1. α-ZnP2 (P43212): evGW0 from r²SCAN least direct gap by evGW0 2.48 eV [expt.: smallest direct gap = 2.46 eV (optical spectra)]
2. SnGeO3 (R-3, #148): evGW0 from r²SCAN least direct gap by evGW0 5.15 eV